{"compound": "rhombohedral BiFeO₃", "space_group": "R3c", "system": "ε_biax = +2% in the (11-20) plane", "experiment": "unstrained BiFeO3 (R3c): volume = 12.48 Å³/atom (diffraction)", "method": "DFT (r2SCAN)", "cell volume per atom [Å3/atom]": 12.8}
{"compound": "Sr2CaMgCu4Sb4", "space_group": "C2/m", "method": "DFT (r2SCAN)", "cell volume per atom [Å3/atom]": 23.7}
{"compound": "HfNbSi4C6", "space_group": "Cm", "method": "DFT (r2SCAN)", "cell volume per atom [Å3/atom]": 11.8}
{"compound": "Cd₅HgS₃Te₃", "space_group": "Cm", "method": "Stillinger-Weber (force field)", "cell volume per atom [Å3/atom]": 29.1}
{"compound": "Ca5Bi2O2", "space_group": "P4/mmm", "method": "PET-MAD-S 1.6 (machine-learned potential)", "cell volume per atom [Å3/atom]": 24.2}
{"compound": "Ti₆CoCu", "space_group": "I4/mmm", "method": "hybrid DFT (HSE06)", "cell volume per atom [Å3/atom]": 15.2}
{"compound": "MgHgZn₂Te₄", "space_group": "Aem2", "method": "DFT (r2SCAN)", "cell volume per atom [Å3/atom]": 31.4}
{"compound": "LiZn₂ScO₄", "space_group": "Aem2", "method": "hybrid DFT (HSE06)", "cell volume per atom [Å3/atom]": 12.2}
{"compound": "Rb₂AlGaS₄", "space_group": "C2", "method": "DFT (PBEsol)", "cell volume per atom [Å3/atom]": 31.3}
{"compound": "BaSrZr₂O₆", "space_group": "Pmm2", "method": "SevenNet-l3i5+D3(BJ) (machine-learned potential)", "cell volume per atom [Å3/atom]": 14.9}
{"compound": "BiNS₂Cl₆", "space_group": "Immm", "method": "PET-OMAD-S+D3(BJ) (machine-learned potential)", "cell volume per atom [Å3/atom]": 24.3}
{"compound": "CuPt-ordered In₂AsSb", "method": "DFT (r2SCAN)", "cell volume per atom [Å3/atom]": 31.8}
{"compound": "IrCu₄Al₅", "space_group": "P4/mmm", "method": "vdW-DF3-opt1", "cell volume per atom [Å3/atom]": 13.1}
{"compound": "Sr₂Ti₂Bi₂OF₂", "space_group": "I4/mmm", "method": "SevenNet-l3i5 (machine-learned potential)", "cell volume per atom [Å3/atom]": 20.8}
{"compound": "MnCoPd₂Ni₂", "space_group": "P2/m", "system": "-0.75% uniaxial strain parallel to [010]", "method": "DFT (r2SCAN)", "cell volume per atom [Å3/atom]": 12.7}
{"compound": "MgAlInSiO₆", "space_group": "R3", "method": "hybrid DFT (HSE06)", "cell volume per atom [Å3/atom]": 9.6}
{"compound": "Pt2Al3", "space_group": "P63/mmc", "system": "at 6 GPa", "method": "r2SCAN-L", "cell volume per atom [Å3/atom]": 16.4}
{"compound": "SrInCuS₂Se", "space_group": "Cmcm", "method": "DFT (r2SCAN)", "cell volume per atom [Å3/atom]": 22.1}
{"compound": "SbAlAs₂", "space_group": "P3m1", "method": "MACE-MPA-0 (machine-learned potential)", "cell volume per atom [Å3/atom]": 31.7}
{"compound": "CO₂", "space_group": "Pbcn", "system": "pressure: 2 GPa", "experiment": "CO2 (Pa-3) at ambient pressure: volume = 14.82 Å³/atom (150 K, diffraction)", "method": "r2SCAN+D3(BJ)", "cell volume per atom [Å3/atom]": 12.3}
{"compound": "BaSrAg₂Au₂Sn₂Se₈", "space_group": "P2", "system": "ε_biax = -2% in the (001) plane", "method": "DFT (PBEsol)", "cell volume per atom [Å3/atom]": 26.9}
{"compound": "C₂₆H₁₀N₄O₄", "space_group": "P-1", "method": "rVV10", "cell volume per atom [Å3/atom]": 10.7}
{"compound": "Ca4Cu8SiGeAs6", "space_group": "I-42m", "method": "DFT (PBEsol)", "cell volume per atom [Å3/atom]": 16.9}
{"compound": "Zn₂SSe", "space_group": "I4₁/amd", "method": "MACE-MPA-0 (machine-learned potential)", "cell volume per atom [Å3/atom]": 17.9}